Calculated properties

## rock-salt lanthanum monoselenide (Fm-3m), at 6 GPa
MS2 results
mean atomic volume: 26.0 A^3/atom
expt.: LaSe (Fm-3m) at ambient pressure: volume = 27.82 Å³/atom (diffraction)

## MgCdZnO3 (P3m1)
PBEsol results
mean atomic volume: 13.1 A^3/atom

## Ruddlesden–Popper Ca3Mn2O7 (Cmc2_1), +3% uniaxial strain along [001]
r²SCAN results
mean atomic volume: 11.3 A^3/atom
expt.: unstrained Ca3Mn2O7 (Cmc21): volume = 11.10 Å³/atom (298 K, diffraction)

## orthorhombic NiGe (Pnma), -2% biaxial strain in the (001) plane
PBEsol results
mean atomic volume: 12.9 A^3/atom
expt.: unstrained NiGe (Pnma): volume = 13.40 Å³/atom (diffraction)

## GeSi3C3Sn (P3m1)
LDA results
mean atomic volume: 13.6 A^3/atom

## CuZr (Cmcm), -3% biaxial strain in the (100) plane
rev-vdW-DF2 results
mean atomic volume: 17.2 A^3/atom

## Al2AsSb (P4/mmm)
PET-OMAD-S (machine-learned potential) results
mean atomic volume: 20.7 A^3/atom

## Ba2CrSbO6 (Fm-3m)
PBE+U results
mean atomic volume: 13.6 A^3/atom

## MgRh2Al (Fm-3m)
PBE results
mean atomic volume: 14.2 A^3/atom

## MgTiCo6C2 (P4/mmm), -2% uniaxial strain along [100]
r²SCAN results
mean atomic volume: 10.3 A^3/atom

## CoVN2Cl2 (P-6m2)
rev-vdW-DF2 results
mean atomic volume: 15.2 A^3/atom

## HgTe (P3221)
PBEsol results
mean atomic volume: 30.0 A^3/atom
expt.: HgTe (F-43m): volume = 33.50 Å³/atom (diffraction)